Computed values

Formula	Symmetry	System	Method	Remark	Largest spin moment on one atom [μB]	experimental value
Pu2O2S	P-3m1, No. 164	-	TASK	-	5.071	-
MnTe	I-4m2, No. 119	point defect Bi_Te, substitution level 1/16	r2SCAN meta-GGA	-	4.350	-
YbMnSb2	P4/nmm, No. 129	-	BEEF-vdW	doubtful: the pseudopotential, basis or grid may have caused an error; 4f moments left out	3.595	YbMnSb2 (orthorhombic Pnma): ordered moment 3.17 μB (single crystal, for Mn, single-crystal neutron diffraction)
TaMoSe2Te2	P3m1, No. 156	-	SCAN+rVV10	doubtful	0.563	-
LiNbO3-type ZnSnO3	R3c, No. 161	point defect Re_Zn, substitution level 1/8	r2SCAN+rVV10	doubtful: differences from other cells or methods may come from unequal k-meshes, smearings or other settings	1.676	-
ScBi2S4Br	C2/m, No. 12	neutral point defect S_Br, periodic cell with 48 atoms	DFT-LDA	doubtful: differences from other cells or methods may come from unequal k-meshes, smearings or other settings	0.438	-
Cs12Pt6CP11	P1, No. 1	-	WC	-	0.262	-
K2PbO2	P-1	F substituting for O (site 1 of 4), 1 in 16	DFT (PBEsol)	doubtful: the result may have an error that comes from the set-up or the analysis	0.071	-
V5O12	P1, No. 1	-	r2SCAN meta-GGA	-	0.627	-
Sr2Mn2OSe2F2	I4/mmm, No. 139	-	DFT (PBEsol)	-	3.805	-
zincblende Si0.5Ge0.5	F-43m, No. 216	point defect Na_Si, substitution level 1/27	r2SCAN+rVV10	-	0.151	-
MnFe3Se4	P-42m, No. 111	-	HSE03	-	3.789	-
PdSnS4	C2/m, No. 12	point defect P_S (next to 1 Pd and 2 Sn), substitution level 1/36	sX-LDA	-	0.211	-
NiRe2O8	P-3m1, No. 164	-	r2SCAN meta-GGA	-	1.707	-
Rb2NiBr5	I4mm	-	r2SCAN+rVV10	-	0.914	-
Ca2Sb2O7	Imma, No. 74	point defect Ir_Sb (site 1 of 2), substitution level 1/8	HSE06 hybrid DFT	doubtful: differences from other cells or methods may come from unequal k-meshes, smearings or other settings	1.035	-
HfNb2Cr2N5	R3m, No. 160	-	vdW-DF-cx	-	2.438	-
La2CoCuO6(11-20)	R-3, No. 148	t_film = 10.9 Å	r2SCAN meta-GGA	doubtful	2.188	-
KRhF6	R-3m	-	r2SCAN meta-GGA	-	1.258	-
MgInVCl6(11-20)	P312, No. 149	t_film = 12.6 Å	HSE06 hybrid DFT	-	1.841	-
Pd2NiF8(1 0 0)	C2/m, No. 12	t_film = 13.4 Å	HISS	not the ground state	1.783	-
Cu3Mo2O9	P-1, No. 2	point defect Se_Cu (site 1 of 3), substitution level 1/6	r2SCAN meta-GGA	-	0.611	-
MoRuCoAl9	R3	-	r2SCAN meta-GGA	-	1.361	-
Sc6IrO12	R-3	-	DFT-LDA	-	1.480	-